Simulation summary

FeW<sub>4</sub>V<sub>5</sub> (P4/mmm); r2SCAN; optical reflectivity R at 450 nm: 53 %; optical reflectivity R at 550 nm: 56 %; optical reflectivity R at 633 nm: 59 %; optical reflectivity R at 650 nm: 60 %
Cs2KGdCl6 (Fm-3m); r2SCAN+rVV10; density of states effective mass for electrons: 25 m_e; effective density of states at the conduction band edge at 300 K: 3.1e+21 cm⁻³; gap to the next-higher conduction band in the same spin channel: 0.06 eV; spin splitting between the conduction band edges: 0.95 eV; effective mass of holes: 3.1 m_e; hole DOS effective mass: 11 m_e
CaBe2Ge2-type Ni<sub>2</sub>CeAs<sub>2</sub>; r2SCAN (remark: One compound that might be among its lowest competing phases, Ce6Ni20As13 (from the Materials Project, space group P-6, with 39 atoms in its primitive cell), went uncalculated, so the energy above the hull may be too low); distance to the convex hull: 0.0 meV per atom
K<sub>2</sub>OHBr (P2<sub>1</sub>/m); r2SCAN shifted to the HSE06 gap; refractive index extrapolated to infinite wavelength: 1.56; ε<sub>inf</sub>: 2.44; optical constant n at 589 nm: 1.58; birefringence Δn at long wavelengths: 0.010; Δn at 589 nm: 0.009; reciprocal dispersive power: 43
In<sub>4</sub>Ba<sub>9</sub>H (I4/m); r2SCAN; second-order elastic constant C<sub>16</sub>: -0.3 GPa
Zn<sub>4</sub>PdNi<sub>15</sub> (P4/mmm); r2SCAN; atomic volume: 11.2 Å^3/atom
TaTi<sub>2</sub>B<sub>4</sub> (Immm); r2SCAN; Re ε<sub>r</sub> at 633 nm wavelength: 3.3; imaginary part of the dielectric function at 633 nm: 22
ZnPtLa (P-62m); r2SCAN; lightness (L*): 80; a*: -6; yellowness (b*): 18; CIE 1976 a,b chroma: 19
Ti<sub>2</sub>AmO<sub>6</sub> (C2/m); r2SCAN; density of states effective mass for electrons: 6.7 m_e; effective density of states at the conduction band edge at 300 K: 4.4e+20 cm⁻³; gap to the next-higher conduction band in the same spin channel: 0.21 eV; effective mass of holes: 7.7 m_e; hole DOS effective mass: 8.6 m_e; effective valence band density of states (300 K): 6.3e+20 cm⁻³
Sc<sub>5</sub>SbSe<sub>4</sub> (Immm); r2SCAN; interband part of Im ε(ω) at a photon energy of 0.5 eV: 23; interband part of Im ε(ω) at a photon energy of 0.75 eV: 7.4; interband part of Im ε(ω) at a photon energy of 1 eV: 4.3; interband part of Im ε(ω) at a photon energy of 1.25 eV: 3.3; interband part of Im ε(ω) at a photon energy of 1.5 eV: 3.8; interband part of Im ε(ω) at a photon energy of 2 eV: 3.7
Sc2RuCu (Fm-3m); r2SCAN; formation energy per atom: -0.47 eV atom⁻¹
SnZn<sub>5</sub>La<sub>6</sub> (Cmmm); r2SCAN; volume-normalised absorption cross-section of a small spherical particle in water over 400–700 nm: 18 μm²/μm³; volume-normalised absorption cross-section of a small spherical particle in water over 700–1350 nm: 4.5 μm²/μm³
Al<sub>4</sub>Y (Imma); r2SCAN; mean Bader basin volume V<sub>Bader</sub> of Y: 16.2 Å³; mean Bader basin volume V<sub>Bader</sub> of Al: 19.5 Å³
C<sub>10</sub>H<sub>10</sub>N<sub>4</sub>S (P-1); r2SCAN+rVV10; average QTAIM charge of C: 0.22 e; average QTAIM charge of H: 0.11 e; average QTAIM charge of N: -0.83 e; average QTAIM charge of S: -0.04 e
ZnCuPt (P3m1); r2SCAN; hyperbolic window width: 0.00 eV; absorptive part ε<sub>2</sub> of the interband dielectric function averaged from 800 to 2500 nm: 16
Ga<sub>4</sub>Ir<sub>2</sub>Sr<sub>3</sub> (C2/m); r2SCAN; ρλ product along the least favorable axis: 60.7 ×10⁻¹⁶ Ω m²